Within r²SCAN, ordered RuGe0.5Si0.5 in #4 (under biaxial strain of +2.4% in the (010) plane, other dimensions fixed) is found to have an E_strain of 19.59 meV per atom and a mean in-plane normal stress in the tension-positive convention of 9.150 GPa. MgAl2TiO6 in #164 was studied in vdW-DF-C09 (remark: doubtful: the gap is so narrow that the bands may be crossed or inverted), where its calculated direct gap Eg,dir equals 0.021 eV. SnGe2Br6 in #12 was studied in mTASK, where its strong optical absorption onset E_onset at 10 μm⁻¹ equals 4.106 eV, its 589 nm reflectivity equals 15.42 %, its n at 589 nm equals 2.293, its optical extinction coefficient at a wavelength of 589 nm equals 0.000, its n at 193 nm equals 2.240 and its optical extinction coefficient at a wavelength of 193 nm equals 1.835. Within HSE06, zircon-type HfSiO4 is found to have a conduction-band effective mass of 3.20 m0. Zr3NbAl2C2 in #164 (P-3m1 site ordering, fraction of unlike pairs = 0%) was studied in r²SCAN, where its density equals 5.543 g cm⁻³, its average nearest-neighbor distance equals 2.444 Å, its lattice parameter along the a axis equals 3.270 Å and its c lattice constant equals 28.76 Å. TaVIr2 in #107 was studied in r²SCAN, where its volume per atom equals 14.8 A^3/atom. Cu2ZnGeS4 in Ama2 (-1.5% biaxial strain in the (100) plane) was studied in r²SCAN, where its density of electronic states g(E) within roughly 0.4 eV on either side of the Fermi level equals 0.322 states/eV per atom, its E_strain equals 2.592 meV per atom and its mean in-plane normal stress in the tension-positive convention equals -1.346 GPa. Within SOGGA11, La4Ti3O12 in #148 (under 12 GPa pressure) is found to have a calculated Eg of 3.13 eV. In the lab, La4Ti3O12 (R-3) at ambient pressure shows a band gap of 3.95 eV (powder, diffuse reflectance onset).